Calculated properties

Formula & Space group & System & Theory & Remark & Result & measured \\
\hline
FeAsTe & P21/c & - & HSE06 & - & ΔH_f 0.01 eV per atom & - \\
Ti2NbPd & Cmmm, orthorhombic & - & r²SCAN+rVV10 & - & volume per atom 16.2 Å³/atom & - \\
Ti8Fe2ZnCd & I4/mmm & +1.5% uniaxial strain along [001], other dimensions held & optB88-vdW & - & near-Fermi-level density of states (DOS, window half-width ≈ 0.4 eV) 0.826 states/eV per atom & - \\
HfZrCo2As2 & P-4m2, tetragonal & - & BEEF-vdW & - & elastic constant C13 93.67 GPa; elastic constant C33 263.3 GPa; elastic constant C44 77.95 GPa; Voigt-Reuss-Hill Poisson ratio ν_VRH 0.272; aggregate compressional wave velocity V_P 5.354 km/s; S-wave velocity of the polycrystalline material 2.996 km/s & - \\
TaNi2Si2 & I4/mmm & - & PBEsol+DMFT & - & largest lasting magnetic moment of any d shell in the paramagnetic regime 0.038 Bohr magnetons; maximum short-time (τ = 0) d-shell moment 0.944 Bohr magnetons; quasiparticle mass renormalisation 1.103 & - \\
PtSe & R3m & +3% biaxial strain in the (0001) plane, other dimensions held & PBEsol & - & computed electronic band gap 0.00 eV & - \\
InGaSSe & R3m & -2% biaxial strain in the (0001) plane & vdW-DF3-opt1 & - & computed minimum direct band gap 0.812 eV & - \\
Z-phase TaCrN & P4/nmm & - & HSE06 & without LO-TO splitting & highest Γ-point phonon frequency 613 cm-1 & - \\
WPtCd & P4/nmm, tetragonal & -3% biaxial strain in the (001) plane & PBEsol & - & volume per atom 16.0 Å³/atom & - \\
antiperovskite Mg3NBi & - & - & r²SCAN & - & hole eff. mass (directional harmonic avg.) 0.161 m_0 & - \\
AlNbO4 & F-43m & - & r²SCAN & - & lowest zone-center optical phonon frequency (negative if imaginary) 42.87 cm-1 & - \\
YTaO4 & I-4m2 & - & PBEsol & - & ΔH_f -3.25 eV per atom & YTaO4 (M' monoclinic, P2/c): formation enthalpy = -2067 kJ/mol (powder, 298 K, oxide melt solution calorimetry with literature oxide enthalpies) \\
SrLa2Cu & P4mm, tetragonal & on the lattice of SrLa2Ag & HSE06 & - & near-Fermi-level density of states (DOS, window half-width ≈ 0.2 eV) 1.027 states/eV per atom; average v_F 2.559 10⁵ m/s & - \\
TaNbMoRh & F-43m, cubic & - & r²SCAN & - & bulk resistivity at room temperature 37.8 μΩ-cm & - \\
ZrSiC2 & P63mc, hexagonal & - & r²SCAN & - & CBM effective mass 0.50 m_0 & - \\
Ru2PtNi & Pmm2 & - & PBEsol & - & bulk modulus 300 GPa & - \\
Ni5Pd & R32, rhombohedral & - & SevenNet-l3i5 (machine-learned potential) & - & Hill shear modulus 62.80 GPa; aggregate Young's modulus Y (VRH) 170.4 GPa; elastic constant C11 280.0 GPa; elastic constant C12 164.7 GPa; elastic constant C13 140.2 GPa; elastic constant C33 339.8 GPa & - \\
BaSr2Y4O9 & R3 & - & rSCAN & doubtful: it includes the strain energy of another functional's geometry & excess enthalpy over a mechanical mixture of R3 Sr3Y4O9 and R3 Ba3Y4O9 2.241 meV per atom & - \\
CaS & P63/mmc, hexagonal & +1% uniaxial strain along [11-20] & PBEsol & - & computed electronic band gap 2.36 eV & unstrained CaS (Fm-3m): band gap = 4.4 eV \\
CaTaGe & P4/nmm & - & optB88-vdW & doubtful: it includes the strain energy of another functional's geometry & ΔH_f -0.47 eV per atom & - \\
HfTiSnO6 & P312, trigonal & at 1.5 GPa & HSE06 & - & computed electronic band gap 3.68 eV & - \\
TiTeSe4 & C2/m, monoclinic & - & optB88-vdW & - & volume per atom 25.9 Å³/atom & - \\
Ta2NbWMo2 & Cmmm, orthorhombic & - & PBEsol & without LO-TO splitting & highest Γ-point phonon frequency 248 cm-1 & - \\
CsRbK2BeAs2 & R3m, rhombohedral & - & SCAN & - & CBM effective mass 0.29 m_0 & - \\
Na2V2Br5Cl & Amm2, orthorhombic & - & LDA & not the ground state & maximum local spin moment 2.866 Bohr magnetons & - \\
HfSn3SSe7 & P3m1 & +1.2% biaxial strain in the (0001) plane & rVV10 & - & computed minimum direct band gap 0.510 eV & - \\
Ga3Al3P2Sb4 & P3m1, trigonal & - & LAK & doubtful: it includes the strain energy of another functional's geometry & ΔH_f -0.26 eV per atom & - \\
WNb3SSe7 & P3m1 & - & rVV10 & - & ΔH_f -0.75 eV per atom & - \\
PN2F5 & P1, triclinic & - & optB86b-vdW & - & computed minimum direct band gap 7.585 eV & - \\
LiZrIn6 & P4/mmm, tetragonal & - & PET-MAD-S 1.6 (machine-learned potential) & - & elastic constant C44 28.33 GPa; Voigt-Reuss-Hill Poisson ratio ν_VRH 0.302; aggregate compressional wave velocity V_P 3.570 km/s; S-wave velocity of the polycrystalline material 1.900 km/s; Θ_D (elastic) 224.7 K & - \\
RuRh2Ag & P3m1, trigonal & - & r²SCAN & - & volume per atom 14.5 Å³/atom & - \\
CaSc2Pt3 & P4/mmm, tetragonal & - & HSE12s & - & volume per atom 19.0 Å³/atom & - \\